ZnMoO4 (space group P2/c) by AM05 -> calculated widest DOS gap near the Fermi level EF 2.173 eV, calculated energy gap between occupied and unoccupied states 2.173 eV [lab value: band gap 3.22 eV (wolframite)]
weberite-type Ag2CoAlF7 by r2SCAN meta-GGA -> calculated widest DOS gap near the Fermi level EF 1.032 eV
BaSiO3 (space group P2_12_12_1, no. 19) by DD-RSH-CAM -> calculated widest DOS gap near the Fermi level EF 8.622 eV, calculated energy gap between occupied and unoccupied states 8.622 eV
RbLaTl2Br6 (space group R3, no. 146), Sr replacing Rb, 1 out of 4 by DFT (PBEsol) -> calculated widest DOS gap near the Fermi level EF 3.620 eV, calculated energy gap between occupied and unoccupied states 0.000 eV
Sb4SSe3Te2 (space group Cm, no. 8), neutral Se-site vacancy (site 2 of 3), simulation box of 30 atoms by HSE06+D3 (remark: doubtful: the cells may differ in a second way, such as a distortion that only some of them made, so their differences needn't come from the stated change) -> calculated widest DOS gap near the Fermi level EF 0.546 eV, calculated energy gap between occupied and unoccupied states 0.546 eV
MgIn2HfO6 (space group R3) by HSE06 hybrid DFT -> calculated widest DOS gap near the Fermi level EF 4.192 eV, calculated energy gap between occupied and unoccupied states 4.192 eV
Zn2SiO4 phase II, Fe replacing Zn, 1 out of 12 by HISS -> calculated widest DOS gap near the Fermi level EF 3.792 eV, calculated energy gap between occupied and unoccupied states 3.792 eV, total spin moment per cell 4 μB, largest local spin magnetic moment μ_spin 3.514 μB [lab value: undoped Zn2SiO4 (willemite, R-3): band gap 5.4 eV]
In2GaSe2S (space group P3m1, no. 156) by Hartree-Fock -> calculated widest DOS gap near the Fermi level EF 6.825 eV, calculated energy gap between occupied and unoccupied states 6.825 eV
β-BiNbO4, Ag replacing Bi (6-fold site), 1 out of 4 by HSE06 hybrid DFT -> calculated widest DOS gap near the Fermi level EF 2.132 eV, calculated energy gap between occupied and unoccupied states 1.522 eV [lab value: undoped BiNbO4 (P-1): band gap 3.36 eV (powder, diffuse reflectance)]
Pb5S4Te (space group Immm) by r2SCAN+rVV10 -> calculated widest DOS gap near the Fermi level EF 0.363 eV, calculated energy gap between occupied and unoccupied states 0.363 eV
Sr2YAgSe4 (space group P2/m, no. 10), neutral Y-site vacancy, simulation box of 32 atoms by HSE06 hybrid DFT (remark: doubtful: the moment doesn't fit the electron count, so bands are partly filled on this k-mesh) -> calculated widest DOS gap near the Fermi level EF 1.632 eV, calculated energy gap between occupied and unoccupied states 0.000 eV, total spin moment per cell 2 μB, largest local spin magnetic moment μ_spin 0.197 μB
Sc4GaAl3N8 (space group Cm, no. 8), Y replacing Sc (site 4 of 4), 1 out of 8 by RS-DDH -> calculated widest DOS gap near the Fermi level EF 4.054 eV, calculated energy gap between occupied and unoccupied states 4.054 eV
cubic perovskite SrSiO3, Au replacing Si, 1 out of 8 by DFT (PBEsol) -> calculated widest DOS gap near the Fermi level EF 2.241 eV, calculated energy gap between occupied and unoccupied states 0.000 eV
SrNiTeO6 (space group P312, no. 149), neutral Sr self-interstitial, simulation box of 27 atoms by HSE06 hybrid DFT (remark: doubtful) -> calculated widest DOS gap near the Fermi level EF 1.362 eV
LiTl2SbCl6 (space group C2/m), Ti substituting for Sb, 1 in 4 by r2SCAN+rVV10 (remark: doubtful) -> calculated widest DOS gap near the Fermi level EF 1.308 eV
HP2-SiS2, Ge replacing Si (site 1 of 3), 1 out of 12 by HSE06 hybrid DFT -> calculated widest DOS gap near the Fermi level EF 3.735 eV, calculated energy gap between occupied and unoccupied states 3.735 eV
Sr2GeO4 (space group P2_1/c, no. 14), Se replacing O (site 1 of 4), 1 out of 16 by r2SCAN+rVV10 -> calculated widest DOS gap near the Fermi level EF 3.702 eV, calculated energy gap between occupied and unoccupied states 3.702 eV
beta-MgMoO4 (space group C2/m), Cu substituting for Mg (site 1 of 2), 1 in 4 by r2SCANh (remark: doubtful) -> calculated widest DOS gap near the Fermi level EF 2.466 eV [lab value: MgMoO4 (C2/m): optical gap 4.97 eV (the energy at which the edge's Urbach tails converge, from 100 to 500 K, by optical absorption, on a single crystal)]
rhombohedral NaN3, neutral Na-site vacancy, simulation box of 32 atoms by r2SCAN meta-GGA -> calculated widest DOS gap near the Fermi level EF 4.447 eV, calculated energy gap between occupied and unoccupied states 0.000 eV
CsMg4As3 (space group P4/mmm, no. 123) by DFT (PBEsol) -> calculated widest DOS gap near the Fermi level EF 1.081 eV, calculated energy gap between occupied and unoccupied states 1.081 eV
ZnGeO3 (space group Pnma, no. 62), Fe replacing Zn, 1 out of 8 by HSE06 hybrid DFT -> calculated widest DOS gap near the Fermi level EF 1.551 eV, calculated energy gap between occupied and unoccupied states 1.429 eV, total spin moment per cell 4 μB, largest local spin magnetic moment μ_spin 3.565 μB
Mg2SiO4 (space group P-3m1, no. 164), Br replacing O (site 1 of 2), 1 out of 24 by MGGAC -> calculated widest DOS gap near the Fermi level EF 5.535 eV, calculated energy gap between occupied and unoccupied states 0.000 eV [lab value: undoped Mg2SiO4 (forsterite, Pnma): band gap 8.7 eV (300 K, normal-incidence specular reflectance)]
CaV2O6 (space group C2/m, no. 12), Cd replacing vanadium, 1 out of 6 by LC-ωPBE (remark: doubtful) -> calculated widest DOS gap near the Fermi level EF 4.790 eV
Sr2CuP2O8 (space group C2/m, no. 12) by HSEsol (remark: not the ground state; doubtful) -> calculated widest DOS gap near the Fermi level EF 3.521 eV